DD-r2SCANH run on monoclinic NaSO₂Br [P2₁/m, #11], neutral S_Br center, 30-atom simulation cell (remark: doubtful) finished: computed maximum bandgap in the neighbourhood of the Fermi energy = 3.114 eV
HSE run on monoclinic InAlAsSb [Cm, #8] finished: computed maximum bandgap in the neighbourhood of the Fermi energy = 0.719 eV, computed HOMO-LUMO energy gap ΔE_HL = 0.719 eV
r²SCAN run on triclinic Pb₆SnS₃Se₄ [P1, #1], neutral Se_S center (next to 4 Pb and 2 Sn), 28-atom simulation cell finished: computed maximum bandgap in the neighbourhood of the Fermi energy = 0.283 eV, computed HOMO-LUMO energy gap ΔE_HL = 0.283 eV
HISS run on VMn2Se3 [Pm] finished: computed maximum bandgap in the neighbourhood of the Fermi energy = 0.985 eV, computed HOMO-LUMO energy gap ΔE_HL = 0.985 eV, largest local spin magnetic moment μ_spin = 4.278 μ_B
HSE run on skippenite (Bi2Se2Te) [R-3m], Hf substituting for Bi, 1 in 14 finished: computed maximum bandgap in the neighbourhood of the Fermi energy = 1.410 eV, computed HOMO-LUMO energy gap ΔE_HL = 0.000 eV [expt.: undoped Bi2Se2Te (alloy, R-3m): band gap 0.25 eV (ARPES at 10-80 K)]
r2SCANh run on rhombohedral CdAl₂SnO₆ (cadmium aluminum tin oxide) [R3, #146] finished: computed maximum bandgap in the neighbourhood of the Fermi energy = 3.783 eV, computed HOMO-LUMO energy gap ΔE_HL = 3.783 eV
HSE run on ScOI, sheet finished: computed maximum bandgap in the neighbourhood of the Fermi energy = 3.097 eV, computed HOMO-LUMO energy gap ΔE_HL = 3.097 eV
HSE run on monoclinic ordered KTe₀.₅S₁.₅ [P2₁/c, #14] finished: computed maximum bandgap in the neighbourhood of the Fermi energy = 3.351 eV, computed HOMO-LUMO energy gap ΔE_HL = 3.351 eV